First-principles data

compound, symmetry, case, lab value, theory, remark, result
ordered Hf₀.₄Zr₀.₆S₂, -, "P_S (site 2 of 5) in a sheet, substitution level 1/20", -, revPBE, doubtful, total spin moment ms of the cell 0.310 Bohr magnetons; largest local spin magnetic moment μ_spin 0.078 Bohr magnetons
cubic SnSe₂O₆, #205, "Ge_Sn, substitution level 1/4", -, LDA, -, calculated largest energy gap near the Fermi level 2.930 eV; calculated HOMO-LUMO gap 2.930 eV
hexagonal Al₄B₄N₄AsP₃, #187, -, -, MACE-MPA-0+D3(BJ) (machine-learned potential), doubtful: it relaxed to a cell whose proportions differ from the given one's by over 8%, formation energy -0.42 eV/atom
3R-WS2, R3m, "sheet, 3 layers", "WS2 (R3m): ionisation energy 5.74 eV (film, 1 layer)", rev-vdW-DF2, doubtful, ionization potential 5.26 eV
rhombohedral HfGeSi₄N₈, #160, -, -, r2SCAN+rVV10, -, formation energy -1.01 eV/atom
AgGaO2, P3m1, "(11-20) surface, 8.0 Å film", -, MACE-MPA-0 (machine-learned potential), "doubtful: the cells may differ in a second way, such as a distortion that only some of them made, so their differences needn't come from the stated change", surface energy σ -0.22 J m⁻²
monoclinic Ga₃NPAs, #8, "(010) surface, 3.7 Å thick", -, vdW-DF-cx, doubtful: it includes the strain energy of another functional's geometry, surface energy σ 0.70 J m⁻²
tellurite (tellurium(IV) oxide), -, "two-dimensional crystal, 2L", -, r2SCAN, -, electron effective mass 0.71 m_e
GaAlO3, R3c, "Si substituting for Ga, 1 in 8", -, MACE-MPA-0 (machine-learned potential), -, substitutional energy -1.22 eV
cubic Rb₄VS₄, #215, "Sᵢ⁰, 36-atom supercell, referenced to the pure elements", -, PET-OMat-S (machine-learned potential), -, formation energy 0.20 eV
monoclinic ordered Cd₀.₅Zn₀.₅Cl₂, #12, "two-dimensional crystal, 2L", -, r2SCAN, -, EA 3.65 eV
tetragonal GdPd₂P₂, #139, "(100) surface, 8.2 Å thick", -, PBE, -, total magnetic moment per atom 1.41 μB per atom
tetragonal PbGeTi₂O₆, #107, -, -, PBE, -, formation energy -2.29 eV/atom
trigonal Al₂NP, #156, "(112̄0) surface, 5.2 Å thick", -, PBE, -, surface energy σ 0.67 J m⁻²
trigonal lanthanum yttriate (LaYO₃), #156, "(112̄0) surface, 7.6 Å thick", -, PBEsol, -, ionization potential 4.23 eV
orthorhombic TiTaSi₄, #22, "(110) surface, 6.2 Å thick", -, PBEsol, -, electronic density of states near the Fermi level (within about 0.2 eV) 0.660 states/eV per atom
elpasolite dipotassium sodium aluminum hexafluoride, -, "Zn_Na, substitution level 1/4", -, PET-OMat-S (machine-learned potential), -, substitutional energy 4.02 eV
trigonal dicalcium nitride hydride (Ca₂NH), #164, "V_H⁰, 36-site supercell", -, PBEsol, -, average outward movement of the atoms coordinating the defect site 0.030 Å; max. displacement of host atoms 0.044 Å
rhombohedral Hf₂ZrS₆, #148, "two-dimensional crystal, 1L", -, PBE, -, ionization potential 6.36 eV
monoclinic ScGa₂In₃N₆, #12, -, -, PBEsol, -, average nearest-neighbor distance around Sc (CN = 6) 2.240 Å; average nearest-neighbor distance around Ga (CN = 6) 2.168 Å
moly disulfide (MoS₂), -, "In_Mo in a sheet, substitution level 1/12", -, HSE06, doubtful, total spin moment ms of the cell 3 Bohr magnetons
trigonal ordered WTe₀.₅Se₁.₅, #156, -, -, rev-vdW-DF2, -, mass density 9.298 g/cm³; average nearest-neighbour interatomic distance 2.581 Å; a 3.361 Å; cell parameter along the c axis 13.36 Å; average nearest-neighbor distance around Te (CN = 3) 2.727 Å; average nearest-neighbor distance around Se (CN = 3) 2.553 Å
V₂CP MAX phase, #194, -, -, PW91, -, electronic density of states near the Fermi level (within about 0.4 eV) 0.492 states/eV per atom
alpha-Zr, P63/mmc, "(0001) surface, 12.8 Å film", -, RPBE, -, electronic density of states near the Fermi level (within about 0.2 eV) 1.313 states/eV per atom
Ti3MoSi8, C222, "neutral Ti vacancy (site 2 of 2), 36-atom cell, from the pure elements", -, PBEsol, -, formation energy 3.92 eV
Ga₆Te₃SeS₂, -, two-dimensional crystal, -, LDA, -, E_mix (reference: Ga₂TeSe and Ga₂TeS sheets of the same type) 0.511 meV atom⁻¹
FeCoNi2, Pmmm, -, -, r2SCAN, -, total magnetic moment per atom 1.52 μB per atom
vacancy-ordered double perovskite Rb2SnCl6, Fm-3m, "(111) surface, 17.5 Å film", -, PBEsol, -, surface energy σ 0.06 J m⁻²
hexagonal YPdAl, P-62m, "(10-10) surface, 6.2 Å film", -, PBE, -, electronic density of states near the Fermi level (within about 0.2 eV) 0.677 states/eV per atom
Sc4InAlGa2N8, P2/m, -, -, PET-OMAD-S (machine-learned potential), -, formation energy -1.14 eV/atom
orthorhombic sodium iron trifluoride (NaFeF₃), #63, "Liᵢ⁰, 30-site supercell", -, r2SCAN+rVV10, doubtful: the cell isn't fully relaxed, total spin moment ms of the cell 23 Bohr magnetons; largest local spin magnetic moment μ_spin 3.371 Bohr magnetons
ZrNb2CN2, C2/m, "Hf substituting for Zr, 1 in 5", -, PBEsol, -, substitutional energy -0.14 eV